[PET-OMat-S (machine-learned potential)] Co3Pd [P-6m2]: volume = 12.1 Å³/atom
[MACE-MPA-0 (machine-learned potential)] Al₅BN₆ [R3]: volume = 9.7 Å³/atom
[PBEsol] Sn3As4 [P63/m]: volume = 31.6 Å³/atom
[PBEsol] La₃Al₃N₂O₆ [Cm]: volume = 14.9 Å³/atom
[PBEsol] Li₂GeWSe₆ [R3]: volume = 21.8 Å³/atom
[MACE-MPA-0 (machine-learned potential)] In2AlAs3 [Cm], Cm order: volume = 27.4 Å³/atom
[PET-OMAD-S (machine-learned potential)] In₃V₃N₈ [Pm], +1.2% (001) biaxial strain: volume = 14.6 Å³/atom
[rev-vdW-DF2] GeBi₃SbS₇ [P3m1], -3% (0001) biaxial strain: volume = 23.9 Å³/atom
[PET-MAD-S 1.6 (machine-learned potential)] Heusler Ni₂CuSn, -1.2% uniaxial strain parallel to [111]: volume = 12.9 Å³/atom; vs observed: unstrained Ni2CuSn (Fm-3m): volume 13.05 Å³/atom (diffraction)
[PBE] TaNbC₂ [P6̄m2], +2.4% (112̄0) biaxial strain: volume = 12.0 Å³/atom
[r2SCAN] Ag₂PbGeTe₄ [Ama2], -0.8% (001) biaxial strain: volume = 31.5 Å³/atom
[PBE] InGaO₃ [Cm]: volume = 12.5 Å³/atom; vs observed: InGaO3 (P63/mmc): volume 11.42 Å³/atom (diffraction)
[MACE-MPA-0 (machine-learned potential)] Fe₂Co₂Pd [R3m]: volume = 12.6 Å³/atom
[PBEsol] TaNbN₂ [Cm]: volume = 12.8 Å³/atom
[PET-MAD-S 1.6 (machine-learned potential)] CuGaSTe [Pmm2]: volume = 22.8 Å³/atom
[SevenNet-l3i5 (machine-learned potential)] MgInAlO4 [R3m], -1.2% uniaxial strain along [0001]: volume = 11.5 Å³/atom
[PBE] CoAu2InSn [P3m1]: volume = 21.0 Å³/atom
[PBE] HfZrSi₂O₈ [I4̄m2], +1.2% uniaxial strain parallel to [100]: volume = 11.2 Å³/atom
[SCAN] SrGa₂ [P6/mmm], -3% uniaxial strain parallel to [11̄00]: volume = 25.1 Å³/atom
[PBEsol] Ni4GeSi3 [R3], +1.2% biaxial strain in the (0001) plane: volume = 11.7 Å³/atom
[PET-OMAD-S+D3(BJ) (machine-learned potential)] InGa₄As₂Sb₃ [I4̄m2], +0.8% (001) biaxial strain: volume = 26.5 Å³/atom
[PET-OMat-S (machine-learned potential)] SrCu₂O₂ [I4₁/amd]: volume = 15.0 Å³/atom
[PBE] SmCrGe [Pnma]: volume = 21.1 Å³/atom
[PBE+D3(BJ)] ZnSiN₂ [P6̄m2]: volume = 11.5 Å³/atom
[PBEsol] Sc₂AlN₃ [P4/mmm]: volume = 10.3 Å³/atom
[PBE] SrScZnTaO₆ [F4̄3m]: volume = 12.7 Å³/atom
[r2SCAN] In₄P₂AsSb [Cm]: volume = 28.7 Å³/atom
[SevenNet-0 (machine-learned potential)] SrRuPt [Imma]: volume = 19.9 Å³/atom
[SevenNet-0 (machine-learned potential)] TiNbO₄ [Imm2]: volume = 18.6 Å³/atom
[PBE] Li₁₆Nb₂N₈O [R3̄]: volume = 9.7 Å³/atom
[PET-OMat-S (machine-learned potential)] CrFeB4 [P-6m2], +1% uniaxial strain along [1-100]: volume = 7.9 Å³/atom
[LDA] Pr₂CuO₄ [I4/mmm]: volume = 12.4 Å³/atom; vs observed: volume 13.69 Å³/atom (diffraction)